formula; space group; case; experiment; theory; remark; result
10H-ZnS; P63mc; -; volume 19.76 Å³/atom (10-layer polytype, diffraction); PET-MAD-S 1.6 (machine-learned potential); -; volume 19.6 Å³ per atom
monoclinic PdMnOSe; Cm; -; -; PET-OMat-S (machine-learned potential); -; volume 16.6 Å³ per atom
Al5As2Sb3; I-4m2; +1.5% biaxial strain in the (001) plane; -; PBEsol; -; "energy relative to the unstrained cell 3.157 meV/atom; mean in-plane stress, positive in tension 1.267 GPa"
orthorhombic NdOCl; Cmme; -; NdOCl (P4/nmm): volume 18.25 Å³/atom (diffraction); PBEsol; -; volume 17.6 Å³ per atom
tetragonal NiMn2; P4/nmm; -; -; optB86b-vdW; -; "density of states within about 0.2 eV of the Fermi level 1.386 states/eV per atom; spin polarisation near the Fermi level 12.32 %; largest spin moment on one atom 0.947 μB"
monoclinic Bi2Ag2S3Te3; Cm; -; -; PBEsol; -; "density 6.601 g/cm³; mean distance to the nearest neighbour 2.638 Å; lattice constant a 11.42 Å; lattice constant b 7.767 Å; lattice constant c 8.453 Å; β of the conventional cell 131.7 °"
tetragonal Pb2MnLa; I4/mmm; -; -; PET-OMat-S (machine-learned potential); not the ground state; "elastic constant C44 24.54 GPa; Poisson's ratio (Hill average) 0.280; longitudinal speed of sound in a polycrystal 2.949 km/s; transverse speed of sound in a polycrystal 1.630 km/s; elastic Debye temperature 178.6 K"
monoclinic Ni4Pt4GeSi7; Pm; biaxial ε_∥ = -3.6%, (001) plane; -; PBE; -; volume 13.4 Å³ per atom
tetragonal TiHfPb2O6; P4mm; at a pressure of 5 GPa; -; revTPSS; -; theoretical smallest direct gap 1.984 eV
monoclinic AlGaInN3; Cm; under uniaxial strain of +3% in the [100] direction, other dimensions fixed; -; PBE; -; theoretical smallest direct gap 0.948 eV
TiP-type HfP; -; -; -; RPBE; -; volume 18.4 Å³ per atom
ScBa2BiO6; P4/mmm; -; -; HSE06; -; theoretical band gap 0.37 eV
GeSi3C4; P3m1; -; -; PET-OMAD-S (machine-learned potential); -; volume 10.7 Å³ per atom
TaZn2; Fd-3m; -; -; PBEsol; -; "density 12.02 g/cm³; mean distance to the nearest neighbour 2.621 Å; lattice constant a 7.010 Å; mean distance from the Ta site to its 16 nearest neighbours 2.939 Å"
orthorhombic SnS; Pnma; biaxial ε_∥ = -0.8%, (010) plane; "SnS (Pnma): refractive index 3.6 (single crystal, doped, infrared reflectivity); unstrained SnS (Pnma): electronic permittivity 19 (single crystal, along b, 300 K, oscillator fit to polarised far-infrared reflectivity)"; PBEsol; doubtful; "mean electronic relative permittivity 19.48; long-wavelength refractive index (mean over directions) 4.413"
Rb2TeCl3Br3; R3m; +4.5% uniaxial strain along [11-20]; -; LAK; doubtful; mean electron mass 0.49 electron masses
trigonal WTaN2; P3m1; biaxial ε_∥ = +1.5%, (0001) plane; -; PBE; -; "lattice constant a 3.110 Å; lattice constant c 6.118 Å; density 12.73 g/cm³; mean distance to the nearest neighbour 1.975 Å; shortest distance from Ta to its first shell of neighbours 1.987 Å; longest distance from Ta to its first shell of neighbours 2.087 Å"
trigonal CdZn2Mg3O6; P31m; -; -; PBEsol; doubtful; hole mass (harmonic mean over directions) 0.696 m_e
zinc-blende FeN; F-43m; +0.8% [110] uniaxial strain; -; PET-OMat-S (machine-learned potential); without LO-TO splitting; top optical phonon 608 cm⁻¹
InScAl4N6; P3m1; -; -; PBEsol; -; mean electron mass 0.37 electron masses
tetragonal NiCo3Fe4; P4/mmm; -; -; PBEsol; -; net moment 2.11 μB per atom
monoclinic Al2InSc3N6; Cm; biaxial ε_∥ = -1.5%, (001) plane; -; PBEsol; doubtful; "mean electronic relative permittivity 8.564; long-wavelength refractive index (mean over directions) 2.926"
hexagonal ReSrH9; P63/mmc; -; -; PBE; -; bulk modulus 37 GPa
orthorhombic ordered Hf0.4Ti0.6N; Immm; -; -; PET-OMat-S (machine-learned potential); -; volume 10.5 Å³ per atom